With PET-MAD-S 1.6 (machine-learned potential), we obtain for HfNbO4 (Pc) an atomic volume of 11 Å3/atom.
With GGA-PBE, we obtain for Zn3SSeTe (Cm) an atomic volume of 24 Å3/atom.
With SevenNet-0 (machine-learned potential), we obtain for Fe2B (I4/mcm) an atomic volume of 9 Å3/atom. When it is measured, the volume is 9.24 Å³/atom (diffraction).
Calculations on ordered Zr0.25Ti0.75 (Imm2) with GGA-PBE yield an atomic volume of 19 Å3/atom.
With LDA, we obtain for rutile vanadium(IV) oxide an atomic volume of 9 Å3/atom. In the lab, it shows a volume of 9.77 Å³/atom (diffraction).
With PET-OMat-S (machine-learned potential), we obtain for Fe2P-type Pt2Ge (P-62m) an atomic volume of 16 Å3/atom.
With SevenNet-l3i5 (machine-learned potential), we obtain for CsTiICl2 (P4/mmm) an atomic volume of 32 Å3/atom.
Calculations on Ge3Sn (P3m1) with GGA-PBEsol yield an atomic volume of 26 Å3/atom.
Calculations on NaSmS2 (R-3m) with PET-OMat-S (machine-learned potential) yield an atomic volume of 24 Å3/atom.
Calculations on MnFeCo2B2 (Fmm2) with GGA-PBEsol yield an atomic volume of 9 Å3/atom.
Calculations on Sn6Ge8Si3C3 (Pm) with LDA yield an atomic volume of 21 Å3/atom.
With PET-OMAD-S (machine-learned potential), we obtain for TiNbCN (P3m1) an atomic volume of 10 Å3/atom.
Calculations on Nb3Ni8 (C2/m) with MACE-MPA-0 (machine-learned potential) yield an atomic volume of 13 Å3/atom.
Calculations on Zr3CN2 (P-3m1) with SevenNet-0 (machine-learned potential) yield an atomic volume of 13 Å3/atom.
With GGA-PBEsol, we obtain for NiCdSn2 (P-3m1) an atomic volume of 21 Å3/atom.
Calculations on Sc2InN3 (P2_1/m) with PET-OMat-S (machine-learned potential) yield an atomic volume of 12 Å3/atom.
With rSCAN, we obtain for AlBN2 (P-4m2) an atomic volume of 8 Å3/atom.
With PET-MAD-S 1.6+D3(BJ) (machine-learned potential), we obtain for InSe (P-1) an atomic volume of 27 Å3/atom.
With GGA-PBE, we obtain for aluminum orthophosphate (P2_1) an atomic volume of 16 Å3/atom. Experiment gives AlPO4 (P3121) a volume of 12.89 Å³/atom (diffraction).
With r²SCAN, we obtain for BaPbZr2O6 (P4/mmm) (remark: doubtful) an atomic volume of 15 Å3/atom.
Calculations on PtNi3 (Cmmm) with MACE-MPA-0 (machine-learned potential) yield an atomic volume of 12 Å3/atom.
With GGA-PBE, we obtain for zinc-blende indium(III) phosphide (F-43m) an atomic volume of 26 Å3/atom. In experiments on it, the volume is 25.27 Å³/atom (diffraction).
With PET-OMAD-S+D3(BJ) (machine-learned potential), we obtain for Cd2HgTe3 (I-4m2) an atomic volume of 33 Å3/atom.
With SevenNet-l3i5 (machine-learned potential), we obtain for HgZn7SeS7 (Pm) an atomic volume of 21 Å3/atom.
With MACE-MPA-0 (machine-learned potential), we obtain for Na6AuAgO4 (Cmmm) an atomic volume of 19 Å3/atom.
Calculations on wurtzite aluminium nitride (P6_3mc) with GGA-PBEsol yield an atomic volume of 10 Å3/atom. Measurements on AlN (P63mc) find a volume of 10.43 Å³/atom (diffraction).
Calculations on 3C-carborundum with GGA-PBE yield an atomic volume of 11 Å3/atom. In experiments on it, the volume is 10.35 Å³/atom (diffraction).
Calculations on ordered CdTe0.75Se0.25 (P-43m) with vdW-DF-cx yield an atomic volume of 33 Å3/atom.
Calculations on CsRbPdBiAs (Amm2) with GGA-PBE yield an atomic volume of 38 Å3/atom.
With PBE+D3(BJ), we obtain for Hf2SnS3Se3 (Cm) an atomic volume of 24 Å3/atom.
Calculations on zinc-blende Si0.5Ge0.5 with GGA-PBEsol yield an atomic volume of 21 Å3/atom.
Calculations on CdCl2-type NiCl2 (R-3m) with rev-vdW-DF2 yield an atomic volume of 19 Å3/atom. In the lab, it shows a volume of 20.31 Å³/atom (diffraction).